{"formula": "Ba2TbNbO6", "sg": "I4/m", "xc": "revPBE", "formation energy [eV/atom]": -2.9}
{"formula": "Heusler Pd₂HfAl", "sg": "Fm-3m", "case": "based on the r2SCAN crystal structure", "xc": "RPA", "formation energy [eV/atom]": -0.8}
{"formula": "C15 LuRh2", "sg": "Fd-3m", "xc": "HSE", "formation energy [eV/atom]": -0.8}
{"formula": "o-Fe₇C₃", "sg": "Pnma", "xc": "GGA-PBE", "formation energy [eV/atom]": 0.1}
{"formula": "monoclinic auric chloride", "sg": "P2₁/c", "observed": "formation enthalpy -0.305 eV/atom (298 K)", "xc": "optB88-vdW", "formation energy [eV/atom]": -0.5}
{"formula": "tetragonal cerium tetraboride", "sg": "P4/mbm", "xc": "vdW-DF2", "formation energy [eV/atom]": -0.6}
{"formula": "sillenite-type Bi₁₂TiO₂₀", "xc": "LAK", "formation energy [eV/atom]": -1.5}
{"formula": "K3SmGa3B12S12I", "sg": "P6322", "xc": "revPBE", "formation energy [eV/atom]": -0.8}
{"formula": "trigonal Cs₃Bi₂I₆Cl₃", "sg": "P-3m1", "xc": "HSE06, corrected for spin-orbit coupling", "formation energy [eV/atom]": -1.2}
{"formula": "α-BIBO", "sg": "C2", "xc": "HSEsol", "formation energy [eV/atom]": -2.3}
{"formula": "monoclinic Na₂In₂GeS₆", "sg": "Cc", "xc": "r2SCAN+D3", "formation energy [eV/atom]": -0.9}
{"formula": "Pb2Nb2O3(SeO3)4", "sg": "C2/c", "xc": "r2SCAN+D4", "formation energy [eV/atom]": -1.6}
{"formula": "boron trisulfide-I", "observed": "formation enthalpy -252.3 kJ/mol (monoclinic, 298 K)", "xc": "HSE", "formation energy [eV/atom]": -0.5}
{"formula": "cubic dipotassium monosulfide", "sg": "Fm-3m", "observed": "formation enthalpy -380.6 kJ/mol (powder, 298.15 K, National Bureau of Standards selected value from evaluated thermochemical measurements)", "xc": "HSE06+D3", "formation energy [eV/atom]": -1.3}
{"formula": "cubic ytterbium hexaboride", "sg": "Pm-3m", "xc": "r2SCAN+rVV10", "formation energy [eV/atom]": -0.5}
{"formula": "stannite-type CZGeSe", "xc": "HSE06+D3", "formation energy [eV/atom]": -0.4}
{"formula": "kagome Fe3Sn2", "sg": "R-3m", "xc": "HSEsol", "formation energy [eV/atom]": 0.0}
{"formula": "orthorhombic CsDyZnTe₃", "sg": "Cmcm", "xc": "r2SCAN0", "formation energy [eV/atom]": -1.4}
{"formula": "Li(H2SeO3)(HSeO3)", "sg": "Pc", "observed": "formation enthalpy -1371.7 kJ/mol, or -1.1847 eV/atom (single crystal, 298.15 K, solution calorimetry)", "xc": "SCAN", "formation energy [eV/atom]": -1.1}
{"formula": "δ-yttrium(II) hydride", "observed": "formation enthalpy -219.6 kJ/mol (quoted from Khatamian and Manchester's Y-H assessment)", "xc": "vdW-DF2", "formation energy [eV/atom]": -0.7}
{"formula": "γ-caesium lead triiodide", "observed": "formation enthalpy -538.9 kJ/mol (solution calorimetry in DMSO)", "xc": "GGA-PBEsol", "formation energy [eV/atom]": -1.0}
{"formula": "orthorhombic CsSc(SeO₃)₂", "sg": "Pnma", "xc": "r2SCAN+D4", "formation energy [eV/atom]": -1.9}
{"formula": "Co4Nb2O9", "sg": "P-3c1", "xc": "B3LYP", "formation energy [eV/atom]": -2.2}
{"formula": "IrAs3", "sg": "Im-3", "xc": "OFR2", "formation energy [eV/atom]": -0.5}
{"formula": "Na3AlF6", "sg": "P21/c", "observed": "formation enthalpy -3318 kJ/mol (cryolite, 298 K)", "xc": "OFR2", "formation energy [eV/atom]": -3.1}
{"formula": "monoclinic antimony telluride iodide", "sg": "C2/m", "observed": "formation enthalpy -55.9 kJ/mol (at 298 K, by electromotive force measurements)", "xc": "HSE06, corrected for spin-orbit coupling", "formation energy [eV/atom]": -0.2}
{"formula": "rhombohedral Sn₄As₃", "sg": "R-3m", "xc": "OFR2", "formation energy [eV/atom]": -0.1}
{"formula": "PbBiO2Cl", "sg": "Cmcm", "xc": "RPBE", "formation energy [eV/atom]": -1.2}
{"formula": "cubic magnesium monosulfide", "sg": "F-43m", "observed": "MgS (Fm-3m): formation enthalpy -346 kJ/mol (298.15 K)", "xc": "revTPSS", "formation energy [eV/atom]": -1.5}
{"formula": "alpha-anhydrous beryllium sulfate", "observed": "formation enthalpy -288.05 kcal/mol (α, 298 K)", "xc": "PET-OMATPES (a learned potential that was trained on r2SCAN), at its own relaxed structure and not DFT's", "formation energy [eV/atom]": -2.0}
{"formula": "rhombohedral NaYbS₂", "sg": "R-3m", "xc": "B3LYP", "formation energy [eV/atom]": -1.9}
{"formula": "rock salt tantalum(IV) carbide", "sg": "Fm-3m", "observed": "formation enthalpy -34.1 kcal/mol (298.15 K)", "xc": "r2SCAN+rVV10", "formation energy [eV/atom]": -0.7}